Simulation summary

PBE+D3(BJ) run on WNbSe4 (P-3m1, #164) finished: volume = 20.5 Å³ per atom
HSE06@PBE run on alpha-Ga2O3, uniaxial strain ε = -2% along [0001] finished: computed smallest direct gap = 4.566 eV [experiment: unstrained Ga2O3 (α (corundum), R-3c): smallest direct gap 5.3 eV]
DFT (r2SCAN) run on H4NF (P63mc), +0.5% biaxial strain in the (0001) plane (remark: without LO-TO splitting) finished: highest zone-center phonon frequency = 3185 cm⁻¹ [experiment: unstrained H4NF (P63mc): highest zone-centre phonon 2876 cm⁻¹ (powder, Raman spectroscopy)]
DFT (PBEsol) run on RuWO5 (P4/nmm) finished: net magnetic moment = 0.03 μB per atom